Simulation summary

Task: estimate the PBE+U result for Li₂Ag₃FeF₈ in R-3m.
Answer: formation energy per atom -2.17 eV atom⁻¹

As measured, Sn3N4 (γ, spinel, Fd-3m) has a density of 7.42 g/cm³.
Task: estimate the r²SCAN result for Sn₃N₄ (tin(IV) nitride) in I-43d.
Answer: crystallographic density Dx 6.559 g/cc, ⟨dNN⟩ 2.054 Å, lattice constant a 7.473 Å and mean bond length between the Sn site and its 4 nearest neighbours 2.054 Å

Q: What does PET-MAD-S 1.6 (machine-learned potential) give for ScInGaN₃ in P3m1?
A: The G_Hill is 58.37 GPa, the Young's modulus (Voigt–Reuss–Hill average) is 154.7 GPa, the C11 is 247.7 GPa, the C12 is 102.4 GPa, the C13 is 83.93 GPa and the C33 is 287.8 GPa.

Q: What does GW (G0W0 from PBE) give for HfGeO₄ (hafnium germanate) in Cmmm?
A: The calculated band-gap energy is 3.13 eV.

Task: estimate the GGA-PBE result for Sc2FeO3S in P-6m2 (spins alternating (10-10) planes).
Answer: calculated band-gap energy 0.85 eV

Task: estimate the PET-OMat-S (machine-learned potential) result for IrPtGe₂ in Pmn2₁ ((001) biaxial strain, ε = +0.8%).
Answer: strain energy Es 1.752 meV per atom and mean in-plane stress (negative in compression) 2.131 GPa

Task: estimate the DFT-LDA result for Cs₂S₃ (dicesium trisulfide) in Cmc2₁ ((010) biaxial strain, ε = +2%).
Answer: wavenumber of the lowest-lying optical phonon at the Brillouin zone centre (negative if imaginary) 33.95 1/cm

Task: estimate the GGA-PBE result for YGa₃N₄ in Cmmm.
Answer: wavenumber of the lowest-lying optical phonon at the Brillouin zone centre (negative if imaginary) -240.1 1/cm

Q: What does GGA-PBE give for In₂Sn₅ in C2/m?
A: The DOS within ~0.2 eV of EF is 0.516 states/eV per atom.

Task: estimate the SCAN result for TiMoSi4 in Amm2 (-1.2% biaxial strain in the (100) plane).
Answer: DOS within ~0.2 eV of EF 0.590 states/eV per atom

Task: estimate the r2SCAN+rVV10 result for ordered Rb₁.₅Li₀.₅O in Pn-3m.
Answer: hole eff. mass (directional harmonic avg.) 3.214 mₑ

Q: What does MACE-MPA-0 (machine-learned potential) give for ordered Ge₀.₅Sn₀.₅Ta₂C₂ in P3m1?
A: The G_Hill is 24.61 GPa, the Young's modulus (Voigt–Reuss–Hill average) is 69.36 GPa, the C11 is 171.9 GPa, the C12 is 134.1 GPa, the C13 is 87.75 GPa and the C33 is 185.9 GPa.

Q: What does DFT-LDA give for GeSSe in P-3m1 (remark: doubtful: it includes the strain energy of another functional's geometry)?
A: The formation energy per atom is -0.25 eV atom⁻¹.

Experimentally, W2C (phase not stated) has a formation enthalpy of -6.3 kcal/mol (298 K, combustion calorimetry).
Q: What does r²SCAN give for W2C in P-31m (remark: doubtful: it includes the strain energy of another functional's geometry)?
A: The formation energy per atom is 0.00 eV atom⁻¹.

Task: estimate the GGA-PBEsol result for KAsGeO in R3m.
Answer: hole eff. mass (directional harmonic avg.) 0.944 mₑ

In the lab, unstrained K2MnS2 (orthorhombic K2MnS2 type, Ibam) shows an ordered moment of 2.279 μB (single crystal, for Mn, 4 K, single-crystal neutron diffraction).
Q: What does GGA-PBE give for K2MnS2 in Ibam (on the lattice of Rb2MnS2)?
A: The maximum spin magnetic moment on a single atom is 4.100 μB.